Simulation summary

Within HSE06@PBE, a freestanding sheet of beta-MgCl₂ (space group P3̄m1, No. 164) (3-layer-thick film) is found to have a theoretical minimum vertical band gap of 7.132 eV. When bulk MgCl2 (R-3m) is measured, the band gap is 7.5 eV (estimated from Cl K X-ray emission and absorption spectra).
The (10-10) surface of NbSiC2 (space group P63mc) (5.5 Å film) was studied in DFT-PBEsol (remark: doubtful: the gap is so narrow that the bands may be crossed or inverted), where its theoretical minimum vertical band gap equals 0.373 eV.
A freestanding sheet of monoclinic WMoSeTe₃ (space group C2/m, No. 12) (2-layer-thick film) was studied in DFT-PBEsol, where its theoretical minimum vertical band gap equals 1.118 eV.
the zinc-blende CdTe (110) surface (space group F4̄3m, No. 216) (d_slab = 4.7 Å) was studied in DFT-PBE, where its theoretical minimum vertical band gap equals 1.942 eV. Experiment gives bulk CdTe (F-43m) a band gap of 1.5 eV (bulk).
Within DFT-PBEsol, the monoclinic GaAlS₃ (001) surface (space group C2/m, No. 12) (d_slab = 6.8 Å) is found to have a theoretical minimum vertical band gap of 2.173 eV.
the orthorhombic NaTaO₃ (100) surface (space group Cmcm, No. 63) (d_slab = 3.6 Å) was studied in DFT-PBE, where its theoretical minimum vertical band gap equals 2.887 eV. Experimentally, bulk NaTaO3 (perovskite, Pnma) has a band gap of 4.0 eV (powder, solid-state synthesis at 850 °C).
Within DFT (LDA), cinnabar-type HgSe (space group P3121) is found to have a theoretical minimum vertical band gap of 0.658 eV. In experiments on HgSe (F-43m), the band gap is 0.0 eV (zero-gap material).
A freestanding sheet of monoclinic In₅GaSe₆ (space group Cm, No. 8) (2-layer-thick film) was studied in HSE06@PBE, where its theoretical minimum vertical band gap equals 1.761 eV.